{"formula": "ordered K₀.₅Na₀.₅AuTe", "sg": "P3̄m1, no. 164", "xc": "DFT-PBEsol", "shear modulus (Hill average) [GPa]": 15.71, "Young's modulus (Hill average) [GPa]": 40.78, "elastic constant C11 [GPa]": 103.2, "elastic constant C12 [GPa]": 57.09, "elastic constant C13 [GPa]": 11.31, "elastic constant C33 [GPa]": 26.22}
{"formula": "HS₂Sb", "sg": "C2/m, no. 12", "xc": "HSE06+D3(BJ)", "energy of formation [eV per atom]": -0.30}
{"formula": "AgAlTe2", "sg": "I-42d", "case": "+0.8% uniaxial strain along [110]", "xc": "HLE16", "mean electronic relative permittivity": 6.174, "long-wavelength refractive index (mean over directions)": 2.485}
{"formula": "Sn₃Tl₇", "sg": "C2/m, no. 12", "xc": "DFT-HSE06", "energy of formation [eV per atom]": 0.06}
{"formula": "AgAl₂Cu", "sg": "Pmmm, no. 47", "xc": "DFT (LDA)", "lowest optical phonon at the zone centre (negative if imaginary) [cm⁻¹]": 59.11}
{"formula": "As₂BaO₁₁Ta₂", "sg": "R3̄m, no. 166", "case": "+2.4% biaxial strain in the (11-20) plane", "xc": "GW (G₀W₀@HSE06)", "computed band gap [eV]": 5.09}
{"formula": "ordered In₀.₄Al₀.₆As", "sg": "I4̄m2, no. 119", "xc": "DFT-PBEsol", "bulk modulus [GPa]": 65}
{"formula": "AlBaPdSi₂", "sg": "I4mm, no. 107", "xc": "DFT-PBEsol", "bulk modulus [GPa]": 82}
{"formula": "Ba₃GeO₉Sn₂", "sg": "P3̄m1, no. 164", "xc": "optB86b-vdW", "computed band gap [eV]": 0.35}
{"formula": "ordered MgLaLiSi₁.₅Ge₀.₅", "sg": "C2, no. 5", "xc": "r²SCAN+SOC", "energy of formation [eV per atom]": -0.56}
{"formula": "InTe (indium(II) telluride)", "sg": "C2/m, no. 12", "xc": "rVV10", "volume [Å³ per atom]": 36.5, "measured": "InTe (Fm-3m): volume = 29.22 Å³/atom (diffraction)"}
{"formula": "AgHf₂Zr", "sg": "P4/mmm, no. 123", "case": "on the lattice of Hf2NbAg", "xc": "r²SCAN-L", "density of states within about 0.2 eV of the Fermi level [states/eV per atom]": 1.113, "mean Fermi velocity [10⁵ m/s]": 3.542}